Computed values

With HSE06 hybrid DFT, we obtain for huntite-type YGa3B4O12 (space group R32) a calculated minimum direct band gap of 6.614 eV.

With DFT-LDA, we obtain for the scandium aluminum telluride ScAlTe₃ (space group P3m1, trigonal) an E_f of -0.64 eV per atom.

Calculations on monoclinic WO₃ (space group P2₁/c, monoclinic) (+2% axial strain in the [100] direction) with DFT (PBE) yield a length of lattice vector a of 7.887 Å, a unit cell dimension b of 7.541 Å, a c lattice constant of 7.765 Å, a theoretical density of 6.668 g/cm3, a mean nearest-neighbour (NN) spacing of 1.820 Å and a d_min(O–first shell) of 1.786 Å. In experiments on WO3 (monoclinic, P21/c), a = 7.297, b = 7.528, c = 7.68 Å (powder, P21/n setting, XRD Rietveld refinement, on the paper's own axes). In experiments on unstrained WO3 (P21/c), the density is 7.29 g/cm³ (298 K).

Calculations on the aluminum gallium arsenide AlGaAs₂ (space group P4/mmm, tetragonal) with DFT (PBEsol) yield a mean atomic volume of 18.4 Å³ per atom.